Cu2GaAlSe2S2 (C2) / r2SCAN + spin-orbit coupling / undoped Seebeck coefficient (900 K): -558 μV/K
TeSe4 (Cc) / DFT-r2SCAN (remark: signs depend on the cell's orientation) / second-harmonic coefficient (d33): -568 pm/V / second-harmonic coefficient (d13): 293 pm/V / second-harmonic coefficient (d11): 115 pm/V / second-harmonic coefficient (d12): 89.5 pm/V / second-harmonic coefficient (d31): -55.9 pm/V / second-harmonic coefficient (d32): -41.9 pm/V
Pr4O4Se3 (Amm2), at 300 K / DFT-r2SCAN / lattice thermal conductivity: 5.0 W/(m K) / isotopically pure lattice thermal conductivity: 5.1 W/(m K) / lattice thermal conductivity in 100 nm grains: 3.6 W/(m K) / lattice thermal diffusivity: 2.8 mm²/s / isochoric heat capacity: 1.77 MJ/(m³ K) / heat capacity weighted anharmonic linewidth percent of frequency: 1.4
2H-copper(I) ferrite / r2SCAN+U / thermal expansion at 300 K (a): 9.2 ppm/K / thermal expansion at 300 K (b): 9.2 ppm/K / thermal expansion at 300 K (c): -0.1 ppm/K
Pb2ZrTiO6 (lead zirconate titanate 50/50) (P4mm), conduction electrons / r2SCAN + spin-orbit coupling / Seebeck coefficient at 300 K (doping 1e+18 per cm³): -396 μV/K / Seebeck coefficient at 300 K (doping 1e+19 per cm³): -213 μV/K / Seebeck coefficient at 300 K (doping 1e+20 per cm³): -138 μV/K / Seebeck coefficient at 300 K (doping 1e+21 per cm³): -60 μV/K
triclinic tungstic oxide (P-1), at 300 K / DFT-r2SCAN / lattice thermal conductivity (a): 8.7 W/(m K) / lattice thermal conductivity (b): 6.7 W/(m K) / lattice thermal conductivity (c): 5.4 W/(m K)
TlAs4F13 (I-4) / DFT-r2SCAN / volume: 16 Å³ per atom
MgZnSe2 (P-4m2) / r2SCAN+rVV10 and r2SCAN / mean longitudinal polar phonon: 35 meV
BiTeI (P3m1), at 300 K / r2SCAN+rVV10 / median speed (heat carriers along the best direction): 0.99 km/s / median lifetime (heat carriers along the best direction): 16 ps
NaCoPO4 (sodium cobalt(II) phosphate) (P21/c) / r2SCAN+U and HSE06 / strongest infrared line: 1031 cm-1 / strongest infrared line's intensity: 956 km/mol / total infrared intensity: 3866 km/mol / highest polar longitudinal frequency: 1156 cm-1
HgCdS2 (R3m), free holes / HSE06 + spin-orbit coupling / Seebeck coefficient at 600 K (doping 1e+18 per cm³): 661 μV/K / Seebeck coefficient at 600 K (doping 1e+19 per cm³): 463 μV/K / Seebeck coefficient at 600 K (doping 1e+20 per cm³): 270 μV/K / Seebeck coefficient at 600 K (doping 1e+21 per cm³): 106 μV/K
BiGaSe3 (Ama2), conduction electrons / r2SCAN + spin-orbit coupling / Seebeck coefficient at 900 K (doping 1e+18 per cm³): -626 μV/K / Seebeck coefficient at 900 K (doping 1e+19 per cm³): -436 μV/K / Seebeck coefficient at 900 K (doping 1e+20 per cm³): -253 μV/K / Seebeck coefficient at 900 K (doping 1e+21 per cm³): -107 μV/K
Sr4RuO6 (R-3c), at 300 K / DFT-r2SCAN / frequency below which heat is carried (50%): 65 cm-1 / frequency below which heat is carried (90%): 203 cm-1
Cd4TeSe3 (Pmm2) / r2SCAN and r2SCAN+rVV10 (remark: signs depend on the cell's orientation) / ions' part of the Pockels coefficient (r42): 0.74 pm/V / ions' part of the Pockels coefficient (r51): -0.67 pm/V / ions' part of the Pockels coefficient (r23): 0.60 pm/V / ions' part of the Pockels coefficient (r13): -0.61 pm/V / ions' part of the Pockels coefficient (r33): 0.01 pm/V
GeS2 (germanium disulphide) (I-42d) / DFT-r2SCAN / highest polar longitudinal frequency: 420 cm-1
YSc3(BO3)4 (P-1), electrons / HSE06 + spin-orbit coupling / highest power factor over relaxation time (with a coefficient of at least 100 microvolt per K, 300 K): 11 ×10¹⁰ W/(m K² s)
Sr2FeGaO5 (Cmc21) / r2SCAN+U (remark: without LO-TO splitting) / highest zone-center phonon frequency: 689 cm⁻¹
Ag4TeO5 (C2/c) / DFT-r2SCAN / formation energy: -0.5 eV per atom
Zn4BeS5 (I-4m2), at 600 K / DFT-r2SCAN / frequency below which heat is carried (50%): 50 cm-1 / frequency below which heat is carried (90%): 107 cm-1
ε-FeSi-type nickel monosilicide / DFT-r2SCAN / highest phonon frequency: 401 cm-1 / mean phonon frequency: 236 cm-1 / Debye temperature of the mean phonon frequency: 453 K / widest phonon gap: 30 cm-1 / zero point energy: 43.9 meV/atom / isochoric specific heat at 298 K: 0.510 J/(g K) [expt.: NiSi (Pnma): Debye temperature = 497 K (single crystal, calorimetric, T^3 term of the low-temperature specific heat)]
Sr2CdAs2 (Cmc21) / r2SCAN+rVV10 / highest phonon frequency: 213 cm-1 / highest longitudinal phonon frequency at gamma: 213 cm-1 / mean phonon frequency: 121 cm-1 / Debye temperature of the mean phonon frequency: 232 K / widest phonon gap: 0 cm-1 / zero point energy: 22.5 meV/atom
Li3Sc(BO3)2 (P21/c), at 600 K / DFT-r2SCAN / lattice thermal conductivity: 3.0 W/(m K) / isotopically pure lattice thermal conductivity: 3.0 W/(m K) / lattice thermal conductivity in 100 nm grains: 2.6 W/(m K) / lattice thermal diffusivity: 0.80 mm²/s / isochoric heat capacity: 3.70 MJ/(m³ K) / heat capacity weighted anharmonic linewidth percent of frequency: 6.8
Cs4Cu3F10 (C2) / DFT-r2SCAN / isochoric specific heat at 298 K: 0.421 J/(g K)
Ag4(SO4)Te (P213) / DFT-r2SCAN / largest Pockels coefficient: 2.58 pm/V / largest n3r: 41.3 pm/V / largest n3r over the permittivity along the field: 3.59 pm/V / refractive index: 2.519
Bi3ScO6 (R-3) / DFT-r2SCAN (remark: without LO-TO splitting) / highest zone-center phonon frequency: 633 cm⁻¹
rutile tin(IV) oxide (P42/mnm) / r2SCAN + spin-orbit coupling / undoped Seebeck coefficient with scattering by density of states (900 K): -1003 μV/K
Rb2Li2GeO4 (P-1), at 300 K / DFT-r2SCAN / lattice thermal conductivity within one 100 nm grain (a): 1.2 W/(m K) / lattice thermal conductivity within one 100 nm grain (b): 1.1 W/(m K) / lattice thermal conductivity within one 100 nm grain (c): 0.96 W/(m K)
Li7TaO6 (R3) / DFT-r2SCAN / band gap's slope at 300 K (by vibrations at a fixed lattice): -0.72 meV/K / band gap's zero point shift (by vibrations at a fixed lattice): -853 meV / band gap's shift at 300 K (by vibrations at a fixed lattice): -962 meV
LiReO2F4 (P-421m) / r2SCAN and r2SCAN+rVV10 (remark: signs depend on the cell's orientation) / Pockels coefficient (r41): 0.57 pm/V / Pockels coefficient (r63): 0.16 pm/V
Ba2PtHfO6 (Fm-3m), conduction electrons / HSE06 + spin-orbit coupling / Seebeck coefficient at 900 K (doping 1e+18 per cm³): -768 μV/K / Seebeck coefficient at 900 K (doping 1e+19 per cm³): -570 μV/K / Seebeck coefficient at 900 K (doping 1e+20 per cm³): -372 μV/K / Seebeck coefficient at 900 K (doping 1e+21 per cm³): -182 μV/K
ScAg2Al (Fm-3m) / DFT-r2SCAN / highest phonon energy: 31 meV
Cs2ZrSe3 (Cmcm), conduction electrons / r2SCAN + spin-orbit coupling / Seebeck coefficient at 600 K (doping 1e+18 per cm³): -647 μV/K / Seebeck coefficient at 600 K (doping 1e+19 per cm³): -449 μV/K / Seebeck coefficient at 600 K (doping 1e+20 per cm³): -252 μV/K / Seebeck coefficient at 600 K (doping 1e+21 per cm³): -48 μV/K